alpha-quartz GeO₂ (No. 154), (0001) slab, 9.5 Å thick film by PBEsol → average nearest-neighbor distance 1.743 Å, vertical distance between the film's topmost and bottommost nuclei 7.101 Å, minimum nearest-neighbour distance 1.735 Å
Pb₆S₅Se (No. 12), (100) slab, 18.9 Å thick film by PBE (remark: doubtful: it includes the strain energy of another functional's geometry) → surface energy per unit area 0.40 J/m^2
AlBSb₂ (No. 160), (112̄0) slab, 8.0 Å thick film by PET-MAD-S 1.6 (machine-learned potential) → surface energy per unit area 0.60 J/m^2
Sc₂Se₂Te (No. 160), ultrathin sheet, 1 ML by LDA (remark: doubtful) → EA 5.26 eV
MnFe₃ (No. 123) by vdW-DF-cx → D(E) averaged from about 0.4 eV below to about 0.4 eV above E_F 1.188 states/eV per atom, electron spin polarization in an energy window around E_F 46.97 %, largest local magnetic moment (spin contribution) 2.069 Bohr magnetons
WMo (No. 67), (010) slab, 6.7 Å thick film by EAM (force field) → surface energy per unit area 2.36 J/m^2
L10 AgAu (No. 123) by r2SCAN → D(E) averaged from about 0.4 eV below to about 0.4 eV above E_F 0.265 states/eV per atom, unscreened plasma energy averaged over polarisation directions 8.731 eV, in-plane Drude plasma frequency 8.952 eV, Drude plasma frequency for light polarized along c 8.271 eV, mean ρ_0 × λ over crystal directions 9.124 10⁻¹⁶ Ω m², in-plane ρ_0 × λ (⊥ c) 8.587 10⁻¹⁶ Ω m²; vs measured: Au0.5Ag0.5 (alloy, Fm-3m): plasma energy = 9.02 eV (film, Drude term of a Drude plus two-critical-point model)
HfZr₂S₆ (No. 164), Ti atom occupying a Hf lattice site (Ti_{Hf}), site fraction 1/4 by rev-vdW-DF2 → substitution energy E_sub 1.02 eV
In3AlPAs3 (P3m1), Sn substituting for In (site 3 of 3), 1 in 12 by WC (remark: doubtful: it includes the strain energy of another functional's geometry) → substitution energy E_sub 0.91 eV
Si₄CGe₃ (No. 38), neutral F interstitial (Fᵢ), 32-atom supercell by GFN1-xTB (tight binding) → D(E) averaged from about 0.4 eV below to about 0.4 eV above E_F 0.212 states/eV per atom
IrO2 (Pa-3), (110) surface, 8.6 Å film by r2SCAN+D3(BJ)-ATM → surface energy per unit area 2.49 J/m^2
ScCuTe2 (P3m1) by r2SCAN → formation enthalpy -0.91 eV per atom